Simulation summary

Q: What does r2SCAN+rVV10 give for BP (P63/mmc)?
A: The lattice parameter a is 3.202 Å, the unit-cell parameter c is 7.333 Å, the ρ is 2.131 g/cm³, the average nearest-neighbour interatomic distance is 1.849 Å and the average layer-to-layer distance is 3.666 Å.
In experiments on BP (cubic, F-43m), the density is 2.9 g/cm³ (298 K).

Q: What does DFT (PBEsol) give for TaRuSb (F4̄3m, #216)?
A: The lattice parameter a is 6.123 Å.
As measured, it has a = 6.135 Å (experimental value quoted from Evers et al.).

Q: What does DFT (PBEsol) give for Si at the B position (Si_B) (site 6 of 8) in B₈N₇P (Pm, #6) (6.25% Si)?
A: The lattice parameter a is 4.649 Å, the unit cell dimension b is 2.668 Å, the unit-cell parameter c is 8.885 Å, the mean distance between the dopant and its 4 nearest neighbours is 1.722 Å and the volume change per atom is 3.606 %.

Task: estimate the DFT (r2SCAN) result for Zr at the Y position (Zr_Y) in rock-salt yttrium(III) nitride (25% Zr).
Answer: lattice parameter a 4.806 Å, mean distance between the dopant and its 6 nearest neighbours 2.403 Å and volume change per atom -5.421 %

Q: What does rev-vdW-DF2 give for GeSb₂S₄ (R3m, #160)?
A: The lattice parameter a is 3.865 Å and the unit-cell parameter c is 37.66 Å.

Q: What does DFT (PBEsol) give for Al substituting for Si (site 2 of 2) in GeSi3O8 (C2/m) (16.7% Al)?
A: The lattice parameter a is 8.555 Å, the unit cell dimension b is 5.500 Å, the unit-cell parameter c is 4.280 Å, the mean distance between the dopant and its 6 nearest neighbours is 1.872 Å and the volume change per atom is 1.854 %.

Task: estimate the DFT (r2SCAN) result for Zn at the Al position (Zn_Al) in SrAl₂Si₂ (P3̄m1, #164) (1 in 12).
Answer: lattice parameter a 4.179 Å, unit-cell parameter c 7.461 Å, mean distance between the dopant and its 4 nearest neighbours 2.547 Å and volume change per atom -0.156 %

Task: estimate the DFT (PBE) result for antifluorite Be2B (Fm-3m).
Answer: lattice parameter a 4.570 Å
In the lab, Be2B (Fm-3m) shows a = 4.661 Å (fluorite type).

Task: estimate the PBE+D3(BJ) result for Zn at the Sb position (Zn_Sb) (site 1 of 3) in BiSb₃Se₃Te₃ (Cm, #8) (1 in 9).
Answer: lattice parameter a 7.158 Å, unit cell dimension b 4.172 Å, unit-cell parameter c 19.37 Å, mean distance between the dopant and its 6 nearest neighbours 2.862 Å and volume change per atom -1.823 %

Q: What does DFT (PBEsol) give for Y2O3 (R-3c)?
A: The lattice parameter a is 5.754 Å, the unit-cell parameter c is 14.94 Å, the ρ is 5.251 g/cm³, the average nearest-neighbour interatomic distance is 2.224 Å and the shortest interatomic distance is 2.224 Å.
Experimentally, Y2O3 (cubic, Ia-3) has a density of 5.03 g/cm³ (X-ray density).

Q: What does DFT (r2SCAN) give for Si at the Ga position (Si_Ga) in Li₂IrGa (F4̄3m, #216) (1 in 8)?
A: The lattice parameter a is 5.922 Å, the mean distance between the dopant and its 8 nearest neighbours is 2.501 Å and the volume change per atom is -0.595 %.

Task: estimate the DFT (r2SCAN) result for S at the N position (S_N) (next to 3 Mo and 3 Ti) in TiMo₃N₄ (P6̄m2, #187) (25% S).
Answer: lattice parameter a 2.926 Å, unit-cell parameter c 11.85 Å, mean distance between the dopant and its 6 nearest neighbours 2.432 Å and volume change per atom 10.54 %